{"formula": "hexagonal CsTi3Bi5", "sg": "P6/mmm", "xc": "LAK, Reuss's bound, as under hydrostatic pressure", "incompressibility [GPa]": 18}
{"formula": "iron aluminate spinel", "xc": "r²SCAN+D4", "incompressibility [GPa]": 211, "expt.": "bulk modulus 211 GPa"}
{"formula": "C15 NbCr2", "sg": "Fd-3m", "xc": "DFT-LDA", "incompressibility [GPa]": 260, "expt.": "bulk modulus 229.4 GPa (experiment quoted from Chu et al. 1995)"}
{"formula": "rutile iron(II) fluoride", "xc": "revTPSS", "incompressibility [GPa]": 101, "expt.": "bulk modulus 100 GPa (rutile, single crystal, 298 K, isothermal, high-pressure X-ray diffraction)"}
{"formula": "Ni2Si", "sg": "Pnma", "xc": "optB88-vdW", "incompressibility [GPa]": 182, "expt.": "bulk modulus 147 GPa (Pbnm, third-order Birch-Murnaghan fit to 75 GPa, X-ray diffraction)"}
{"formula": "indium arsenide (InAs)", "xc": "revPBE+D3", "incompressibility [GPa]": 55, "expt.": "bulk modulus 60 GPa (zincblende)"}
{"formula": "magnesite (MgCO3)", "sg": "R-3c", "xc": "r²SCANh, Reuss's bound, as under hydrostatic pressure", "incompressibility [GPa]": 115, "expt.": "bulk modulus 113.8 GPa (calcite-type rhombohedral, acoustic measurement)"}
{"formula": "orthorhombic CsPbBr3", "sg": "Pnma", "xc": "r²SCAN0", "incompressibility [GPa]": 19, "expt.": "bulk modulus 15.5 GPa"}